Computed values

Crystal	Symmetry	Method	Atomic volume [Å³ per atom]	lab value
monoclinic C$_6$H$_{12}$N$_2$O$_8$S$_3$Zn	P2$_1$, no. 4	r2SCAN+rVV10	9.8	volume 10.40 Å³/atom (291 K, diffraction)
hexagonal Sc$_4$SiC$_2$S	P$\bar{6}$m2, no. 187	r2SCAN	16.0	-
monoclinic Cs$_3$PuF$_7$	Cm, no. 8	r2SCAN	24.3	-
tetragonal Zr$_4$Co$_3$Ga$_{16}$	P4/mmm, no. 123	r2SCAN	15.9	-